cubic antiperovskite Ca$_3$GeO (Pm$\bar{3}$m) by r2SCAN → volume 21 Å³ per atom [observed: volume 21.14 Å³/atom (diffraction)]
WC-type ZrS by WC → volume 17 Å³ per atom [observed: ZrS (P4/nmm): volume 19.88 Å³/atom (diffraction)]
ScK$_2$O$_6$Cl (Fm$\bar{3}$m) by HSE06 → volume 11 Å³ per atom
Hg$_3$Mg$_3$S$_4$Se$_2$ (P3m1) by PET-OMAD-S+D3(BJ) (machine-learned potential) → volume 24 Å³ per atom
Ag$_8$Cr (I4/mmm) by r2SCAN → volume 17 Å³ per atom
ZnHf$_2$N (P6$_3$/mmc), under an applied pressure of 1.5 GPa by rev-vdW-DF2 → volume 15 Å³ per atom
ZnFr$_4$AsP (R3m) by optB86b-vdW → volume 45 Å³ per atom
NiFeZrSi$_2$ (I$\bar{4}$m2) by r2SCAN → volume 13 Å³ per atom
Al$_6$AsN$_5$ (P31m) by PET-OMAD-S (machine-learned potential) → volume 12 Å³ per atom
HfNb2Mo (Cmmm) by PBEsol → volume 18 Å³ per atom
Pt$_2$IrTi (P4/mmm) by PBEsol → volume 15 Å³ per atom
scheelite-type ScVO4 (I41/a), +0.75% biaxial strain in the (001) plane by r2SCAN → volume 10 Å³ per atom [observed: unstrained ScVO4 (I41/amd): volume 11.72 Å³/atom (diffraction)]